Calculations on ordered Sr3Si0.5Ge0.5O (P4/mmm) with PBEsol yield an elastic constant C44 of 39.28 GPa, a Poisson's ratio (Hill average) of 0.188, a longitudinal speed of sound in a polycrystal of 4.905 km/s, a transverse speed of sound in a polycrystal of 3.042 km/s and an elastic Debye temperature of 342.1 K.
With SevenNet-0 (machine-learned potential), we obtain for Ru9Pt (P-6m2) an elastic constant C44 of 34.93 GPa, a Poisson's ratio (Hill average) of 0.441, a longitudinal speed of sound in a polycrystal of 5.073 km/s, a transverse speed of sound in a polycrystal of 1.646 km/s and an elastic Debye temperature of 230.1 K.
With MACE-MPA-0 (machine-learned potential), we obtain for YPd5S (P4/mmm) an elastic constant C44 of 31.91 GPa, a Poisson's ratio (Hill average) of 0.356, a longitudinal speed of sound in a polycrystal of 4.281 km/s, a transverse speed of sound in a polycrystal of 2.027 km/s and an elastic Debye temperature of 264.2 K.
Calculations on Ti4CoCu8Al3 (P4/mmm) with EAM (force field) (remark: doubtful: it relaxed to a cell whose proportions differ from the given one's by over 8%) yield an elastic constant C44 of 63.80 GPa, a Poisson's ratio (Hill average) of 0.347, a longitudinal speed of sound in a polycrystal of 4.526 km/s, a transverse speed of sound in a polycrystal of 2.192 km/s and an elastic Debye temperature of 302.5 K.
With PET-OMAD-S (machine-learned potential), we obtain for Cs2GeCl5Br (I4mm) an elastic constant C44 of 8.15 GPa, a Poisson's ratio (Hill average) of 0.256, a longitudinal speed of sound in a polycrystal of 2.375 km/s, a transverse speed of sound in a polycrystal of 1.360 km/s and an elastic Debye temperature of 144.4 K.
Calculations on MgV2O4 (Fd-3m) (with the lattice vectors of MgCo2O4) with PBEsol yield an elastic constant C44 of 45.10 GPa, a largest spin moment on one atom of 1.373 μB and a Poisson's ratio (Hill average) of 0.454. In the lab, MgV2O4 (Fd-3m) shows an ordered moment of 0.47 μB (for V, the component along c, at a low temperature, by neutron diffraction, on a single crystal).
With MACE-MPA-0+D3(BJ) (machine-learned potential), we obtain for Pb2Lu2ZnW2O12 (R-3) an elastic constant C44 of 60.77 GPa, a Poisson's ratio (Hill average) of 0.324, a longitudinal speed of sound in a polycrystal of 4.440 km/s, a transverse speed of sound in a polycrystal of 2.267 km/s and an elastic Debye temperature of 324.5 K.
With MACE-MPA-0 (machine-learned potential), we obtain for Mg2ZrNi4Ge (P4/mmm) an elastic constant C44 of 49.04 GPa, a Poisson's ratio (Hill average) of 0.345, a longitudinal speed of sound in a polycrystal of 4.954 km/s, a transverse speed of sound in a polycrystal of 2.409 km/s and an elastic Debye temperature of 332.4 K.
With SevenNet-l3i5 (machine-learned potential), we obtain for Mn4Fe2PbSi (P-4m2) (remark: doubtful: it relaxed to a cell whose proportions differ from the given one's by over 8%) an elastic constant C44 of 72.38 GPa, a Poisson's ratio (Hill average) of 0.342, a longitudinal speed of sound in a polycrystal of 4.969 km/s, a transverse speed of sound in a polycrystal of 2.434 km/s and an elastic Debye temperature of 346.2 K.
Calculations on Pb5GeSe3S3 (P4/mmm) with PET-MAD-S 1.6 (machine-learned potential) yield an elastic constant C44 of 13.48 GPa, a Poisson's ratio (Hill average) of 0.293, a longitudinal speed of sound in a polycrystal of 3.433 km/s, a transverse speed of sound in a polycrystal of 1.858 km/s and an elastic Debye temperature of 205.3 K.
Calculations on TiPt3S3Se5 (P3m1) with r²SCAN+D3(BJ) yield an elastic constant C44 of 18.82 GPa and a Poisson's ratio (Hill average) of 0.230.
With MEAM (force field), we obtain for Fe2CoNi9 (P4/mmm) an elastic constant C44 of 113.8 GPa, a Poisson's ratio (Hill average) of 0.288, a longitudinal speed of sound in a polycrystal of 5.995 km/s, a transverse speed of sound in a polycrystal of 3.271 km/s and an elastic Debye temperature of 486.2 K.